Computed values

formula & symmetry & case & measured & theory & remark & result \\
\hline
La6LuScO2 & Fm-3m & -1% biaxial strain in the (001) plane & - & HSE06 & - & volume 27.1 Å³ per atom \\
VSeBr & P21/m & at 6 GPa & - & HSE06+D3 & - & volume 20.2 Å³ per atom \\
Cu$_2$GeSTe$_2$ & Imm2, no. 44 & uniaxial strain ∥ [001]: +3% & - & BEEF-vdW & - & volume 25.4 Å³ per atom \\
Ba$_2$H$_2$BrI & P4mm, no. 99 & - & - & r2SCAN & without LO-TO splitting & top optical phonon 843 cm⁻¹ \\
Cu2CdSnS2Te2 & C2 & - & - & PBEsol & - & elastic Debye temperature 225.0 K \\
SbTaO$_4$ & I4$_1$/a, no. 88 & - & SbTaO4 (phase not stated): band gap = 3.7 eV (powder) & r2SCAN+D3(BJ) & - & calculated band gap 2.69 eV \\
ordered Cd$_{0.25}$Zn$_{0.75}$O & R3m, no. 160 & biaxial ε$_∥$ = -2.4%, (11$\bar{2}$0) plane & Cd0.25Zn0.75O (alloy, P63mc): band gap = 2.46 eV (film, near-band-edge luminescence) & HSE06 & - & calculated smallest direct gap 1.677 eV; mean in-plane stress, positive in tension -4.650 GPa \\
CaCo2SiSb & I4mm & -2.4% biaxial strain in the (001) plane & - & r2SCAN & - & density of states within about 0.2 eV of the Fermi level 0.399 states/eV per atom; energy relative to the unstrained cell 10.76 meV/atom; mean in-plane stress, positive in tension -4.483 GPa \\
Ba$_2$AuO$_2$Cl & R$\bar{3}$m, no. 166 & under biaxial strain of +2% in the (11$\bar{2}$0) plane, other dimensions fixed & - & MACE-MPA-0 (machine-learned potential) & - & energy relative to the unstrained cell 5.535 meV/atom; mean in-plane stress, positive in tension 1.555 GPa \\
CsRb$_2$TlCl$_4$ & I4/mmm, no. 139 & - & - & PBEsol & doubtful: the cell and its end members may not have kept one structure & energy of mixing from Rb3TlCl4 and Cs3TlCl4 in the I4/mmm structure 3.699 meV/atom \\
BaAlGaSe4 & Ama2 & - & - & r2SCAN & - & static permittivity 8.6 \\
YOH & R$\bar{3}$m, no. 166 & - & - & HSE06 & - & energy of formation -2.41 eV per atom \\